MgCd2HgS4 (I-42m)
functional: PBEsol
remark: doubtful
average high-frequency dielectric constant: 6.296
directionally averaged long-wavelength refractive index: 2.509

SnPdF6 (R-3m)
functional: N12
remark: doubtful
average high-frequency dielectric constant: 4.509
directionally averaged long-wavelength refractive index: 2.123

IrAgS2 (P-3m1)
functional: LDA
remark: doubtful: it relaxed to a cell whose proportions differ from the given one's by over 8%
average high-frequency dielectric constant: 23.64
directionally averaged long-wavelength refractive index: 4.862

Ca2Sb2O7 (P2_1)
functional: r2SCAN+D3(BJ)-ATM
remark: doubtful
average high-frequency dielectric constant: 3.914
directionally averaged long-wavelength refractive index: 1.978

UCsO3Br (P2_1/m)
functional: SOGGA
average high-frequency dielectric constant: 3.715
directionally averaged long-wavelength refractive index: 1.927

HgZn3S4 (P3m1), -1% biaxial strain in the (0001) plane
functional: PBEsol
remark: doubtful
average high-frequency dielectric constant: 7.061
directionally averaged long-wavelength refractive index: 2.657

ScIn3AlN5 (R3m)
functional: r2SCAN+D3(BJ)-ATM
remark: doubtful
average high-frequency dielectric constant: 6.717
directionally averaged long-wavelength refractive index: 2.592

SrSn2Te3 (P-3m1)
functional: PBEsol
remark: doubtful
average high-frequency dielectric constant: 17.52
directionally averaged long-wavelength refractive index: 4.186

YTeS (Cm)
functional: PBEsol
remark: doubtful
average high-frequency dielectric constant: 13.01
directionally averaged long-wavelength refractive index: 3.607

ZrMgNa2SeS3 (Pm)
functional: PBEsol
remark: doubtful
average high-frequency dielectric constant: 7.081
directionally averaged long-wavelength refractive index: 2.661

Zn3Cd3S2Se4 (P3m1)
functional: PBEsol
remark: doubtful
average high-frequency dielectric constant: 7.232
directionally averaged long-wavelength refractive index: 2.689

InNa2H5 (P4/mmm)
functional: PBEsol
remark: doubtful
average high-frequency dielectric constant: 3.873
directionally averaged long-wavelength refractive index: 1.968

Mg5CaAs4 (P-3m1)
functional: PBEsol
remark: doubtful
average high-frequency dielectric constant: 10.03
directionally averaged long-wavelength refractive index: 3.167

C6H6N2OTe2 (P2_1)
functional: AK13
remark: doubtful
average high-frequency dielectric constant: 4.792
directionally averaged long-wavelength refractive index: 2.189

InAlAs2 (P3m1), on the lattice of InAlP2
functional: PBEsol
remark: doubtful
average high-frequency dielectric constant: 10.63
directionally averaged long-wavelength refractive index: 3.260

Cs2AgBiBr6 (Fm-3m), +2.4% biaxial strain in the (001) plane
functional: PBEsol
average high-frequency dielectric constant: 5.278
directionally averaged long-wavelength refractive index: 2.297
birefringence n∥ − n⊥ relative to the optic axis: 0.072

cubic TiSrO3 (Pm-3m)
functional: PBEsol
average high-frequency dielectric constant: 6.308
directionally averaged long-wavelength refractive index: 2.511
birefringence n∥ − n⊥ relative to the optic axis: 0.000
expt.: electronic permittivity = 5.1 (cubic perovskite, single crystal, ellipsometry), refractive index = 2.49 (average index); TiSrO3 (phase not stated): size of the birefringence = 0.0024 (single crystal, fully 18O-substituted, approximate low-temperature maximum, under 1.40 kV/cm along [110], rotating analyzer)

ScCsTe2 (P6_3/mmc)
functional: PBEsol
remark: doubtful
average high-frequency dielectric constant: 8.537
directionally averaged long-wavelength refractive index: 2.922

ZrHfMg2N4 (P2/m)
functional: PBEsol
remark: doubtful
average high-frequency dielectric constant: 8.548
directionally averaged long-wavelength refractive index: 2.924

Sc3In2N5 (Immm), +3% biaxial strain in the (100) plane
functional: PBEsol
remark: doubtful
average high-frequency dielectric constant: 10.39
directionally averaged long-wavelength refractive index: 3.224

AuYO2 (P6_3/mmc)
functional: LDA
average high-frequency dielectric constant: 5.698
directionally averaged long-wavelength refractive index: 2.387
birefringence n∥ − n⊥ relative to the optic axis: -0.130

ZnCd2Mg3Se6 (P3m1)
functional: PBEsol
remark: doubtful
average high-frequency dielectric constant: 6.066
directionally averaged long-wavelength refractive index: 2.463

Ca2AuP (R3m)
functional: N12
remark: doubtful
average high-frequency dielectric constant: 11.38
directionally averaged long-wavelength refractive index: 3.373

Rb2Sb2TeSe3 (P1)
functional: PBEsol
remark: doubtful
average high-frequency dielectric constant: 6.846
directionally averaged long-wavelength refractive index: 2.616